Simulation summary

Task: estimate the r²SCAN result for FeMn2PtNi4 in Pmmm, #47 (remark: not the ground state).
Answer: volume 12.2 Å³/atom

Task: estimate the MACE-MPA-0 (machine-learned potential) result for PbSn2S3 in P-3m1, #164 (-2.25% uniaxial strain along [1-100]).
Answer: volume 25.6 Å³/atom

Task: estimate the MS-PBEl result for Cu3BrI2 in Imm2, #44.
Answer: volume 26.0 Å³/atom

Task: estimate the PET-MAD-S 1.6 (machine-learned potential) result for rutile TaO2 in P4_2/mnm, #136 (+2.25% uniaxial strain along [100]).
Answer: volume 11.7 Å³/atom
As measured, unstrained TaO2 (I41/a) has a volume of 11.31 Å³/atom (diffraction).

Task: estimate the SevenNet-0 (machine-learned potential) result for NbMoAl6 in P4/mmm, #123 (-1.5% uniaxial strain along [001]).
Answer: volume 15.5 Å³/atom

Task: estimate the r²SCAN result for SrMg2Au2In2 in R-3m.
Answer: volume 24.3 Å³/atom

Q: What does r²SCAN+rVV10 give for ZrCrSb in Pnma?
A: The volume is 19.7 Å³/atom.

Q: What does SevenNet-l3i5 (machine-learned potential) give for ScPdGa in P6_3/mmc, #194?
A: The volume is 17.5 Å³/atom.

Q: What does GGA-PBEsol give for CoNiC2 in Pm, #6?
A: The volume is 7.7 Å³/atom.

Q: What does GGA-PBEsol give for BaFeGeO6 in P312?
A: The volume is 13.5 Å³/atom.

Q: What does vdW-DF-cx give for HgZn5S4Te2 in R3, #146?
A: The volume is 23.1 Å³/atom.

Q: What does r²SCAN give for La2OSeF2 in R-3m, #166 (at 16 GPa)?
A: The volume is 16.3 Å³/atom.

Task: estimate the GGA-PBEsol result for Au12Pb3Sb in Fmm2, #42.
Answer: volume 20.2 Å³/atom

Q: What does PBE+U give for Sr5MoCr4O15 in P1?
A: The volume is 12.1 Å³/atom.

Task: estimate the r²SCAN+rVV10 result for HgPbS in P3m1, #156.
Answer: volume 27.9 Å³/atom

Q: What does GGA-PBEsol give for gamma-TeO2 (+2% uniaxial strain along [001])?
A: The volume is 15.1 Å³/atom.
In the lab, unstrained TeO2 (P212121) shows a volume of 15.23 Å³/atom (diffraction).

Q: What does r²SCAN give for WNbSi3C5 in P3m1?
A: The volume is 11.6 Å³/atom.

Task: estimate the r²SCAN result for Ru8Si in I4/mmm (-1.2% uniaxial strain along [110]).
Answer: volume 13.4 Å³/atom

Task: estimate the r²SCAN result for Ba2Au4CuGe3 in P-4m2, #115.
Answer: volume 22.2 Å³/atom

Task: estimate the r²SCAN result for NbMoCr3C2 in Cm, #8 (+2% uniaxial strain along [001]).
Answer: volume 10.8 Å³/atom

Task: estimate the rev-vdW-DF2 result for TiSn3S8 in P3m1.
Answer: volume 22.2 Å³/atom

Q: What does SevenNet-0 (machine-learned potential) give for Au2CuSn in Fm-3m?
A: The volume is 18.3 Å³/atom.

Task: estimate the PET-OMAD-S (machine-learned potential) result for BaYNaTe3 in Cmcm, #63.
Answer: volume 32.7 Å³/atom

Q: What does GGA-PBEsol give for Sr2Mg2ZnGa3Si4 in Cm, #8?
A: The volume is 19.8 Å³/atom.

Q: What does r²SCAN give for Cd2Ga2O5 in R3m, #160?
A: The volume is 12.7 Å³/atom.

Task: estimate the HISS result for AgCu2Bi4 in R-3m.
Answer: volume 24.6 Å³/atom

Task: estimate the r²SCAN result for In2Ga3P4Sb in R3m, #160 (-4.5% uniaxial strain along [11-20]).
Answer: volume 23.5 Å³/atom

Q: What does LDA give for LiCoC4O4 in P-43m (at 8 GPa)?
A: The volume is 14.6 Å³/atom.

Q: What does GGA-PBEsol give for TiO2 in P3_121, #152?
A: The volume is 19.6 Å³/atom.
In experiments on TiO2 (P42/mnm), the volume is 10.40 Å³/atom (diffraction).

Q: What does MACE-MPA-0 (machine-learned potential) give for Mg2SnO4 in Cmc2_1, #36?
A: The volume is 11.1 Å³/atom.

Task: estimate the GGA-PBEsol result for RbLaSe2 in R-3m, #166.
Answer: volume 33.0 Å³/atom
When it is measured, the volume is 33.60 Å³/atom (153 K, diffraction).

Task: estimate the r²SCAN+D3(BJ) result for BiIn2SbTe6 in Cm, #8.
Answer: volume 32.7 Å³/atom